Computed values

- ZnCdCaSe3 [#44]: DFT (PBEsol) atomic volume 28.0 Å3/atom
- PtCo4WNb2 [#47]: DFT (PBEsol) atomic volume 13.1 Å3/atom
- InAuF5 [#85]: r2SCAN+D3(BJ) atomic volume 14.9 Å3/atom
- In8Cu2AuCo [#139]: DFT (PBEsol) atomic volume 20.7 Å3/atom
- HfN [#194], started as P63/mmc: revTPSS atomic volume 11.5 Å3/atom [lab value: HfN (Fm-3m): volume = 11.53 Å³/atom (diffraction)]
- K2BaMnV2O8 [P-3m1]: DFT (PBEsol) atomic volume 14.4 Å3/atom [lab value: volume = 15.02 Å³/atom (293 K, diffraction)]
- Sn3GaPt2Ca2 [#8]: HSE06 hybrid DFT atomic volume 21.9 Å3/atom
- In4SiS3 [#47]: DFT (PBEsol) (remark: doubtful: it relaxed to a cell whose proportions differ from the given one's by over 8%) atomic volume 21.4 Å3/atom